DFT results

With BLYP, we obtain for orthorhombic AlGa4B3N8 (No. 25) (remark: doubtful: it includes the strain energy of another functional's geometry) an E_form of -0.47 eV per atom.
With r²SCAN, we obtain for tetragonal MgTe (No. 136) (under uniaxial strain of -1% in the [100] direction) an average volume per atom of 35.1 A^3/atom. In experiments on unstrained MgTe (P63mc), the volume is 33.00 Å³/atom (diffraction).